Computed values

Crystal, Space group, System, measured, Functional, Remark, Result
Cu₃TeS₃Cl, "R3m, #160", "biaxial ε_∥ = +1%, (0001) plane", -, DFT-PBEsol, -, ε_⊥ (normal to the (0001) plane) -0.752 %
Fe₃Al intermetallic, "Fm3̄m, #225", external pressure of 5 GPa, "Fe3Al (Fm-3m) at ambient pressure: ordered moment 1.46 μB (for Fe, Fe II site, average)", WC, -, density of states within about 0.2 eV of the Fermi energy 0.935 states/eV per atom; Fermi velocity averaged over the Fermi surface 2.237 10⁵ m/s; spin polarization near the Fermi level -19.99 %; maximum site-projected spin moment 2.287 μ_B
cadmium zinc telluride (CdZnTe₂), "P4̄m2, #115", "biaxial ε_∥ = -3%, (001) plane", -, DFT-PBE, -, electron effective mass m* 0.07 m_e
Ba2LaNbO6, C2/m, -, volume 16.10 Å³/atom (diffraction), DFT-PBE, -, V/N 16.5 Å^3/atom
sodium lithium selenide (NaLiSe₂), "P6₃/mmc, #194", at the lattice parameters of NaLiS₂, -, DFT-PBEsol, -, hole effective mass (harmonic mean over directions) 0.526 m_e
FeMoPBi, P3m1, -, -, DFT-PBE, -, magnetic moment 0.34 μB per atom
tantalum hafnium carbide (TaHf₂C₃), "P3̄m1, #164", -, -, PET-MAD-S 1.6 (machine-learned potential), -, lowest zone-center optical phonon frequency (negative if imaginary) 93.89 cm⁻¹
Co₂CuAl₂ intermetallic, "R3̄m, #166", -, -, EAM (force field), without LO-TO splitting, ω_max(Γ) 304 cm⁻¹
hafnium zirconium titanium oxide (Hf₂ZrTiO₈), "I4̄2m, #121", -, -, GW (G0W0@PBE), -, calculated minimum direct energy gap 5.388 eV
CdZn3S4, Amm2, -, -, DFT-PBE, -, electron effective mass m* 0.15 m_e
InS, -, sheet, -, PBEsol+D3(BJ), -, electron effective mass m* 0.24 m_e
sodium thallium fluoride (NaTlF₄), "R3̄m, #166", -, -, DFT-PBE, without LO-TO splitting, ω_max(Γ) 415 cm⁻¹